GGA-PBEsol gives GaB2N2P (P3m1) a hole effective mass mh* harmonically averaged over directions of 0.376 m0.
MACE-MPA-0 (machine-learned potential) predicts that Li2NbBiO6 (R3) (remark: without LO-TO splitting) has an ω_max(Γ) of 676 cm⁻¹.
LDA gives TlMnLaMoO6 (F-43m, no. 216) (cell parameters taken from TlMgLaMoO6) a theoretical bandgap of 0.0 eV.
rigid-ion Morse (force field) gives SrTiO3 (R3m, no. 160) ((11-20) biaxial strain, ε = +1.5%) (remark: doubtful) a cell volume per atom of 12 Å3/atom. In the lab, unstrained SrTiO3 (Pm-3m) shows a volume of 11.91 Å³/atom (diffraction).
HSE06@PBE gives δ-HAlO2 (Pnnm, no. 58) a theoretical bandgap of 7.9 eV.
GGA-PBE gives Ta2O5 (Cm, no. 8) a d_min(Ta–first shell) of 1.870 angstrom and a first-shell Ta bond distance (max.) of 2.287 angstrom.
GGA-PBEsol predicts that HfSiO4 (Cmmm, no. 65) has a lattice parameter a of 6.329 angstrom, a lattice parameter b of 6.501 angstrom, a c lattice constant of 2.945 angstrom, a mass density of 7.414 g/cm3 and a nearest-neighbor distance averaged over all atoms of 1.848 angstrom. In experiments on HfSiO4 (hafnon, zircon type, I41/amd), the density is 7 g/cm³.
GGA-PBEsol gives ZrSiC2 (P3m1) a formation energy from the elements of 0.0 eV atom⁻¹.
vdW-DF-cx predicts that Ta3VS10 (P4mm, no. 99) (at 4 GPa) has a theoretical bandgap of 0.0 eV.
RPBE gives VPtSe4 (C2/m, no. 12) ((100) biaxial strain, ε = -0.8%) a near-Fermi-level density of states (DOS, window half-width ≈ 0.2 eV) of 0.408 states/eV per atom, a spin polarisation in the vicinity of the Fermi level of 61.23 % and a max. atomic spin moment ms of 1.386 Bohr magnetons.
SCAN predicts that Rb2Ag2Ti2PN3 (Fmm2) has a theoretical bandgap of 0.6 eV.
GGA-PBEsol gives Fe4Co3 (R3, no. 146) (at 10 GPa) a magnetic moment of 1.9 μB per atom.